| Formula | Symmetry | System | observed | Functional | Remark | Formation energy per atom [eV atom⁻¹] |
|---|---|---|---|---|---|---|
| MnCoPt3Ni3 | Pmm2 | 1 + 1 superlattice | - | GGA-PBEsol | - | -0.14 |
| InTe | - | two-dimensional (2D) nanosheet | - | PET-OMat-S+D3(BJ) (machine-learned potential) | - | -0.21 |
| Y$_{6}$AlGaC$_{2}$ | R$\bar{3}$m | superlattice period 2 + 2 | - | r²SCAN | - | -0.62 |
| EuSrAgAuAs$_{2}$ | P3m1 | superlattice period 1 + 1 | - | GGA-PBEsol | - | -0.88 |
| RuPtNi2Si4 | Pm | - | - | MACE-MPA-0 (machine-learned potential) | - | -0.58 |
| Cd$_{2}$Zn$_{2}$SeTe$_{3}$ | Pmm2 | - | - | GGA-PBE | - | -0.49 |
| NbSTe | R3m | - | - | PBE+D3(BJ) | - | -0.80 |
| LaPtSi | I4$_{1}$md | - | - | GGA-PBE | - | -1.15 |
| GeS$_{2}$ | Ibam | - | GeS2 (P21/c): formation enthalpy = -125 kJ/mol, or -0.431 eV per atom (at 298 K, by fluorine bomb calorimetry) | r2SCAN+rVV10 | doubtful: it includes the strain energy of another functional's geometry | -0.42 |
| In$_{6}$AsPSb$_{4}$ | P3m1 | superlattice period 2 + 2 | - | WC | - | -0.08 |
| Ga$_{3}$P$_{2}$As | P$\bar{4}$m2 | - | - | GGA-PBE | - | -0.39 |
| CrFeCN | P3m1 | superlattice period 1 + 1 | - | GGA-PBE | - | 0.06 |
| SbAsSSeI$_{2}$ | Pm | superlattice period 1 + 1 | - | DFT-LDA | doubtful: it includes the strain energy of another functional's geometry | -0.44 |
| Ag$_{5}$CuInSn | Pm | superlattice period 2 + 2 | - | PET-MAD-S 1.6 (machine-learned potential) | - | 0.03 |
| HfScV2Al4Sb4 | C222 | 2 + 2 superlattice | - | MACE-MPA-0 (machine-learned potential) | - | -0.10 |
| NaInI4 | P3m1 | - | - | PBE+D3(BJ) | - | -0.85 |
| Nb$_{4}$CNO$_{2}$ | R$\bar{3}$m | superlattice period 1 + 1 | - | GGA-PBEsol | - | -1.35 |
| Al$_{3}$PAsSb | Cm | - | - | PET-MAD-S 1.6 (machine-learned potential) | - | -0.50 |
| ZrTiSi2N4O2 | P1 | 1 + 1 superlattice | - | SevenNet-l3i5 (machine-learned potential) | - | -1.76 |
| ordered InP$_{0.5}$Sb$_{0.5}$ | P$\bar{4}$m2 | - | - | SCAN | doubtful: it includes the strain energy of another functional's geometry | -0.21 |
| La6LuSc | Pmm2 | 1 + 1 superlattice | - | MACE-MPA-0 (machine-learned potential) | - | 0.05 |
| FeCo$_{2}$Ni | P4/mmm | - | - | GGA-PBE | doubtful: it includes the strain energy of another functional's geometry | -0.01 |
| Ga$_{4}$SbPAs$_{2}$ | Pm | superlattice period 1 + 1 | - | r²SCAN | doubtful: it includes the strain energy of another functional's geometry | -0.37 |
| InAlO$_{3}$ | R3c | - | - | GGA-PBE | - | -2.23 |
| PdNiSi$_{2}$ | Pmmn | - | - | SevenNet-l3i5 (machine-learned potential) | doubtful: it relaxed to a cell whose proportions differ from the given one's by over 8% | -0.38 |
| B4AsPSb2 | R3m | 2 + 2 superlattice | - | revPBE | doubtful: it includes the strain energy of another functional's geometry | 0.21 |
| Li$_{2}$Al$_{3}$Ag$_{3}$ | Pmmn | superlattice period 2 + 2 | - | GGA-PBEsol | - | -0.16 |
| vacancy-ordered double perovskite Cs$_{2}$SnBr$_{6}$ | - | - | - | r²SCAN | - | -1.57 |
| MgSeO | R3m | - | - | MACE-MPA-0 (machine-learned potential) | - | -1.32 |
| CdF2 | - | sheet | - | DFT-LDA | doubtful: it includes the strain energy of another functional's geometry | -2.13 |
| monoclinic Ta2ScLaO8 | Cm | - | - | r2SCAN+D3(BJ)-ATM | doubtful: it includes the strain energy of another functional's geometry | -3.43 |
| FePdNiPt | P4/mmm | 1 + 1 superlattice | - | MACE-MPA-0 (machine-learned potential) | - | -0.11 |